First-principles data

| compound | space group | system | theory | theoretical largest gap near EF [eV] | theoretical energy gap between occupied and unoccupied states [eV] | measured |
|---|---|---|---|---|---|---|
| CdCl2-type NiCl2 | R-3m | Se substituting for Cl, under -2% of biaxial strain in the (0001) plane, 4.17% Se | rev-vdW-DF2 | 0.486 | 0.000 | undoped NiCl2 (R-3m): band gap 4.7 eV (single crystal, 100 K, photoconductivity) |